DFT results

CoAlCl6, sheet / HISS / EA: 4.90 eV
Ni<sub>4</sub>Au<sub>2</sub>CuAg<sub>2</sub> [C2/m, no. 12] / hybrid DFT (HSE06) (remark: doubtful: it includes the strain energy of another functional's geometry) / E<sub>form</sub>: 0.03 eV per atom
Rh<sub>3</sub>Al [I4/mmm, no. 139] / DFT-PBEsol / volume per atom: 13.5 Å³/atom
pyrite-type palladium diselenide, (010) face, slab thickness = 12.0 Å / DFT-PBEsol / WF: 4.83 eV; vs measured: PdSe2 (puckered pentagonal layered, Pbca): work function 4.88 eV (film, 20 layers, Kelvin probe force microscopy)